As measured, In0.25Ga0.75N (alloy, wurtzite, P63mc) has a band gap of 2.71 eV (film, spectroscopic ellipsometry). With GW (G₀W₀@r2SCAN), we obtain for InGa3N4 (Pmm2) a calculated maximum gap around the Fermi energy of 1.882 eV and a calculated electronic gap between occupied and empty levels of 1.882 eV.